CdSbP [C2] (uniaxial strain ε = +1% along [100]) was studied in HSE06, where its mean atomic volume equals 27.0 Å³ per atom.

Cu₂SnTe₃ [Imm2] (under 6 GPa pressure) was studied in HSE06, where its mean atomic volume equals 26.3 Å³ per atom.

Within r²SCAN, In₅Ga₃As₈ [R3m] is found to have a mean atomic volume of 26.3 Å³ per atom.

TaIrCoNi [I4̄m2] was studied in PBEsol, where its mean atomic volume equals 13.0 Å³ per atom.

Within r²SCAN, ScFeB₂O₆ [R3̄] (remark: not the ground state) is found to have a mean atomic volume of 9.5 Å³ per atom.

Cu₂AgAlS₄ [I4̄2m] was studied in PET-OMAD-S (machine-learned potential), where its mean atomic volume equals 18.7 Å³ per atom.

Within MS-B86bl, BaAg₂Ga [R3̄m] is found to have a mean atomic volume of 26.9 Å³ per atom.

SrNi₂In₃ [P6/mmm] was studied in MS0, where its mean atomic volume equals 20.9 Å³ per atom.

SiO₂ [P1] was studied in HSE06, where its mean atomic volume equals 17.1 Å³ per atom. When it is measured, the volume is 14.74 Å³/atom (diffraction).

LaCuRhGe₂ [I4̄m2] was studied in PET-OMat-S (machine-learned potential), where its mean atomic volume equals 18.8 Å³ per atom.

Sr₄Au₄As₃P [Imm2] ((001) plane strained biaxially by -0.5%) was studied in r²SCAN, where its mean atomic volume equals 25.9 Å³ per atom.

Within PBEsol, InAlP2 [C2/m] is found to have a mean atomic volume of 18.1 Å³ per atom.

Within PET-OMAD-S (machine-learned potential), Mo₄Sn₃PbO₁₆ [R3] is found to have a mean atomic volume of 16.3 Å³ per atom.

Within LDA, Cd₃ZnS₃Te [Pm] ((010) plane strained biaxially by +0.5%) is found to have a mean atomic volume of 25.1 Å³ per atom.

GaAl₂As₃ [I4̄m2] (under 3 GPa pressure) was studied in GFN1-xTB (tight binding), where its mean atomic volume equals 21.5 Å³ per atom.

rhombohedral La₂MnNiO₆ was studied in r²SCAN, where its mean atomic volume equals 11.5 Å³ per atom.

Mg₆In₂N [Fm3̄m] was studied in PET-OMAD-S (machine-learned potential), where its mean atomic volume equals 19.1 Å³ per atom.

eta-Hf3N2 [R-3m] was studied in LDA, where its mean atomic volume equals 13.3 Å³ per atom.

α-GeTe (uniaxial strain ε = -0.5% along [11̄00]) was studied in HSE06, where its mean atomic volume equals 27.5 Å³ per atom. In experiments on unstrained GeTe (Fm-3m), the volume is 26.81 Å³/atom (diffraction).

Within PBEsol, InGaAlAs₃ [Pmm2] is found to have a mean atomic volume of 24.4 Å³ per atom.

CdZn₂O₃ [P3m1] was studied in PBEsol, where its mean atomic volume equals 13.1 Å³ per atom.

Within SevenNet-l3i5 (machine-learned potential), RuPd₂NiGe₂ [P4̄m2] is found to have a mean atomic volume of 14.7 Å³ per atom.

ScGa4AlAs6 [P3m1] was studied in r2SCAN+rVV10+SOC, where its mean atomic volume equals 23.4 Å³ per atom.

Within PET-OMat-S (machine-learned potential), HgSnBiAs [I2₁2₁2₁] is found to have a mean atomic volume of 34.6 Å³ per atom.